Calculated properties

Calculations on Y5Mo2O12 in C2/m with r2SCAN yield a calculated least direct gap of 0.47 eV.
Calculations on Ga4GeSb2Se in I-42m with HSE06 yield a calculated least direct gap of 0.71 eV and a calculated band gap with spin-orbit coupling of 0.51 eV.
With HSE06+D3, we obtain for Cu2HgGeTeS3 in #8 a calculated least direct gap of 1.02 eV, a calculated band gap with spin-orbit coupling of 0.97 eV, a density of 6.13 g/cm³ and an energy above competing phases of 53 meV/atom.
With HSE06, we obtain for potassium zirconate (K2ZrO3) in #62 a calculated least direct gap of 5.29 eV and a calculated band gap with spin-orbit coupling of 5.28 eV.
Calculations on Ge3O5(O2) in P1 (no spin) with r2SCAN yield a calculated least direct gap of 3.42 eV.
Calculations on dolomite-type SrMg(CO3)2 with r²SCAN+rVV10 yield a calculated least direct gap of 5.90 eV.
With HSE06, we obtain for CaCrO4 in I41/amd a calculated least direct gap of 3.70 eV.
Calculations on AgPS in Pnma with HSE06 yield a calculated least direct gap of 1.08 eV and a calculated band gap with spin-orbit coupling of 0.86 eV.
Calculations on Ag2CdGeSe4 in #82 with HSE06 yield a calculated least direct gap of 1.16 eV and a calculated band gap with spin-orbit coupling of 1.08 eV.
With HSE06+D3, we obtain for In2SbP in I-42d a calculated least direct gap of 0.99 eV, a calculated band gap with spin-orbit coupling of 0.86 eV, a density of 5.53 g/cm³ and an energy above competing phases of 22 meV/atom.
Calculations on tetraarsenic tetraselenide (As4Se4) in #14 with r²SCAN+D4 yield a calculated least direct gap of 1.70 eV.
With HSE06, we obtain for ordered Mg0.25Cd0.5Zn0.25Se in #82 a calculated least direct gap of 2.18 eV.
With HSE06, we obtain for Ga4SnO8 in #12 a calculated least direct gap of 4.09 eV and a calculated band gap with spin-orbit coupling of 4.05 eV.
Calculations on praseodymium zirconate pyrochlore with HSE06 (remark: 4f levels left out) yield a calculated least direct gap of 5.33 eV.
With HSE06, we obtain for Cs2HgSnTe4 in I-42m a calculated least direct gap of 1.82 eV and a calculated band gap with spin-orbit coupling of 1.06 eV.
Calculations on Cu2C5NH12Br3 in #2 with HSE06 yield a calculated least direct gap of 3.73 eV and a calculated band gap with spin-orbit coupling of 3.70 eV.
With r²SCAN0, we obtain for Ca3Sn2O7 in Cmc21 a calculated least direct gap of 5.91 eV, a density of 5.08 g/cm³ and an energy above competing phases of 23 meV/atom.
With HSE06, we obtain for alpha-gallium germanium telluride a calculated least direct gap of 0.96 eV.
With HSE06, we obtain for AlAs3O6 in Cmc21 a calculated least direct gap of 4.76 eV.
With HSE06, we obtain for ZnGa2GeN4 in #121 a calculated least direct gap of 2.95 eV and a calculated band gap with spin-orbit coupling of 2.95 eV. In experiments on ZnGa2GeN4 (alloy, P63mc), the band gap is 3.02 eV.
With HSE06, we obtain for Sr5Nb4O15 in #165 a calculated least direct gap of 4.43 eV and a calculated band gap with spin-orbit coupling of 4.39 eV. In the lab, it shows an optical gap of 4.04 eV (at an unstated temperature, from the onset of diffuse reflectance, on a powder).
With HSE06, we obtain for Ca3MoO6 in #146 a calculated least direct gap of 4.18 eV.
Calculations on NiIrO4 in #65 with r²SCANh yield a calculated least direct gap of 0.46 eV, a density of 8.54 g/cm³ and an energy above competing phases of 11 meV/atom.
With HSE06, we obtain for SrCaCrNbO6 in #7 a calculated least direct gap of 3.93 eV and a calculated band gap with spin-orbit coupling of 3.90 eV.
With HSE06, we obtain for ilmenite-type magnesium metagermanate in #148 a calculated least direct gap of 6.15 eV, a density of 4.97 g/cm³ and an energy above competing phases of 14 meV/atom. Measurements on it find a density of 4.97 g/cm³ (ilmenite). Measurements on MgGeO3 (Pbca) find an optical gap of 5.68 eV (polycrystal, 295 K, diffuse reflectance).
Calculations on wurtzite GaP in P63mc with HSE06 yield a calculated least direct gap of 2.12 eV, a calculated band gap with spin-orbit coupling of 2.09 eV, a density of 4.09 g/cm³ and an energy above competing phases of 10 meV/atom. Experiment gives GaP (F-43m) a density of 4.13 g/cm³ (theoretical density). Experiment gives GaP (P63mc) a band gap of 2.19 eV (nanostructure, film, 10 K, photoluminescence excitation). Experiment gives GaP (wurtzite, P63mc) a band gap of 2.13 eV (nanostructure, 4 K).
Calculations on SrTe2 in #140 with HSE06 yield a calculated least direct gap of 1.99 eV and a calculated band gap with spin-orbit coupling of 0.75 eV.
With HSE06, we obtain for BaGaH5 in #31 a calculated least direct gap of 4.52 eV and a calculated band gap with spin-orbit coupling of 4.17 eV.
Calculations on Li2ZrTeO6 in #146 with HSE06 yield a calculated least direct gap of 5.27 eV.
With HSE06, we obtain for SrMgAsF in #129 a calculated least direct gap of 2.16 eV.
Calculations on rubidium dichromate (Rb2Cr2O7) in #2 with HSE06 yield a calculated least direct gap of 4.23 eV.
Calculations on Ca2AgSbO6 in #14 with HSE06 yield a calculated least direct gap of 2.71 eV.